Simulation summary

At the r²SCAN level, RhCo in Pm-3m shows an atomic volume of 13.0 Å³ per atom.

According to MACE-MPA-0 (machine-learned potential), Ge3Sc2Se3Te3 in C2/m (at 1 GPa) has an atomic volume of 25.6 Å³ per atom.

According to GFN1-xTB (tight binding), GeSi3 in R3m, No. 160 ((0001) in-plane biaxial strain of +3%) has an atomic volume of 23.5 Å³ per atom.

According to PET-OMat-S (machine-learned potential), BaHfS3 in P63/mmc, No. 194 has an atomic volume of 25.8 Å³ per atom.

At the PBEsol level, In3GaN4 in P1, No. 1 (ordering with Cm symmetry, 42% of pairs unlike) (remark: doubtful: it relaxed to a cell whose proportions differ from the given one's by over 8%) shows an atomic volume of 14.4 Å³ per atom.

According to PET-OMat-S (machine-learned potential), RbNiFeAs2 in I-4m2, No. 119 has an atomic volume of 21.1 Å³ per atom.

At the PBEsol level, Mo3AlC2 MAX phase shows an atomic volume of 12.2 Å³ per atom.

According to MACE-MPA-0 (machine-learned potential), Ba2SrTi3O9 in P-3m1, No. 164 (-2% uniaxial strain parallel to [11-20]) has an atomic volume of 12.7 Å³ per atom.

At the PET-OMAD-S (machine-learned potential) level, Mo4AlC3 in P63/mmc, No. 194 (+1.5% uniaxial strain parallel to [11-20]) shows an atomic volume of 11.8 Å³ per atom.

At the MACE-MPA-0 (machine-learned potential) level, SnSiSe4 in P-3m1, No. 164 shows an atomic volume of 45.6 Å³ per atom.

According to PBE, PtPdNi2Ge4 in Pm, No. 6 ((001) in-plane biaxial strain of +2%) has an atomic volume of 15.7 Å³ per atom.

According to MACE-MPA-0 (machine-learned potential), zinc-blende ZnTe has an atomic volume of 29.9 Å³ per atom. When ZnTe (F-43m) is measured, the volume is 28.22 Å³/atom (diffraction).

According to EAM (force field), PdAuAg6 in P4/mmm, No. 123 has an atomic volume of 16.6 Å³ per atom.

According to AM05, Al4As3Sb in P3m1 has an atomic volume of 24.5 Å³ per atom.

According to PBEsol, CaZn2P2 in P-3m1, No. 164 ((11-20) in-plane biaxial strain of +1.5%) has an atomic volume of 19.0 Å³ per atom. Measurements on unstrained CaZn2P2 (P-3m1) find a volume of 19.31 Å³/atom (diffraction).

At the vdW-DF-C09 level, Ge2SbGaTe5 in P3m1, No. 156 ((0001) in-plane biaxial strain of -2%) shows an atomic volume of 27.9 Å³ per atom.

According to PBE, MgCd3O4 in P3m1 has an atomic volume of 15.7 Å³ per atom.

At the PBE+U level, BaTi2SnO6 in Fm-3m, No. 225 shows an atomic volume of 12.9 Å³ per atom.

At the PET-MAD-S 1.6 (machine-learned potential) level, SnSi3C2Ge2 in Pmm2, No. 25 (remark: doubtful: it relaxed to a cell whose proportions differ from the given one's by over 8%) shows an atomic volume of 16.4 Å³ per atom.

At the SevenNet-0 (machine-learned potential) level, KRhIn in F-43m, No. 216 shows an atomic volume of 26.5 Å³ per atom.

At the PBE+U level, Rb4MnO4 in P-1 shows an atomic volume of 21.9 Å³ per atom.

According to PET-OMat-S (machine-learned potential), SnGe4Te5 in I4/mmm (at 2 GPa) has an atomic volume of 27.1 Å³ per atom.

At the rigid-ion Morse (force field) level, Ba3ZrTi2O9 in Cmm2, No. 35 (remark: doubtful) shows an atomic volume of 13.5 Å³ per atom.

At the CHGNet 0.3.0 (machine-learned potential) level, CsCl-type CoAl shows an atomic volume of 11.6 Å³ per atom.